DFT results

With DFT-PBEsol, we obtain for TiNb5 [Cmmm] a volume per atom of 17.3 Å³/atom.
Calculations on AgCu2AsSe4 [Fmm2] with DFT-PBEsol yield a volume per atom of 22.3 Å³/atom.
Calculations on K3HSe2O8 [C2/m] with DFT-r2SCAN yield a volume per atom of 15.4 Å³/atom. Experimentally, K3HSe2O8 (C2/c) has a volume of 15.53 Å³/atom (diffraction).
With DFT-r2SCAN, we obtain for CsRbNa2S2 [P4mm] a volume per atom of 29.1 Å³/atom.
With PET-OMat-S (machine-learned potential), we obtain for Fe13In2Ga [Amm2] a volume per atom of 12.9 Å³/atom.
With DFT-PBEsol, we obtain for InGaNAs [Cm] a volume per atom of 18.7 Å³/atom.
Calculations on CuPb2 [Fm-3m] with PET-OMat-S (machine-learned potential) yield a volume per atom of 26.0 Å³/atom.
With DFT-PBEsol, we obtain for Mn2Co8Al3In3 [Pm] a volume per atom of 12.5 Å³/atom.
With DFT-PBEsol, we obtain for La4PdPS2 [P2/m] a volume per atom of 25.7 Å³/atom.
Calculations on Ti4Rh4As3P [P-43m] with vdW-DF3-opt2 yield a volume per atom of 16.5 Å³/atom.
Calculations on Zr5NbBC4 [C2/m] with MACE-MPA-0 (machine-learned potential) yield a volume per atom of 14.2 Å³/atom.
With DFT-PBEsol, we obtain for La8SbPTe6 [C2/m] a volume per atom of 32.0 Å³/atom.
Calculations on WPt2Si3 [Pmc21] with DFT-PBEsol yield a volume per atom of 14.6 Å³/atom.
With DFT-r2SCAN, we obtain for Zr4AlIn [Amm2] a volume per atom of 21.5 Å³/atom.
With DFT-PBEsol, we obtain for MnNbO4 [I-4m2] a volume per atom of 11.9 Å³/atom.
Calculations on Ni6Ge2Si [P-62m] with MACE-MPA-0 (machine-learned potential) yield a volume per atom of 11.6 Å³/atom.
Calculations on Hf4NiAl [P4/mcc] with PET-OMat-S (machine-learned potential) yield a volume per atom of 19.1 Å³/atom.
With DFT-r2SCAN, we obtain for HfNiAl5 [P4/mmm] a volume per atom of 15.9 Å³/atom.
Calculations on Hf2CuAuZn8 [Immm] with DFT-r2SCAN yield a volume per atom of 15.3 Å³/atom.
With DFT-PBEsol, we obtain for rock-salt InAs [Fm-3m] a volume per atom of 22.6 Å³/atom. As measured, InAs (F-43m) has a volume of 27.79 Å³/atom (diffraction).
With SevenNet-0 (machine-learned potential), we obtain for TaFeGe [P-62m] a volume per atom of 14.3 Å³/atom.
With PET-OMat-S (machine-learned potential), we obtain for Co2Cu2Al [I4/mmm] a volume per atom of 11.5 Å³/atom.
Calculations on Pd3AgCuAu3In4 [P3m1] with DFT-r2SCAN yield a volume per atom of 17.5 Å³/atom.
Calculations on HgP2 [P43212] with DFT-PBEsol yield a volume per atom of 22.5 Å³/atom.
Calculations on B2 PdMg with DFT-PBEsol yield a volume per atom of 15.5 Å³/atom. When it is measured, the volume is 15.19 Å³/atom (diffraction).
With DFT-HSE06, we obtain for Pb3Sn2S4Se [I4mm] a volume per atom of 26.7 Å³/atom.
Calculations on Ru6GaGe [P-6m2] with MS-B86bl yield a volume per atom of 13.7 Å³/atom.
With DFT-PBEsol, we obtain for Cd5Hg7S12 [Pm] a volume per atom of 25.2 Å³/atom.
With MACE-MPA-0 (machine-learned potential), we obtain for NbNi4Al5 [P4/mmm] a volume per atom of 12.9 Å³/atom.
With PET-OMat-S (machine-learned potential), we obtain for IrCo [R-3m] a volume per atom of 13.0 Å³/atom.
Calculations on Cu2CrSe4 [P-42m] with rev-vdW-DF2 yield a volume per atom of 22.4 Å³/atom.
With rVV10, we obtain for HfTaS2Se2 [Cm] a volume per atom of 22.6 Å³/atom.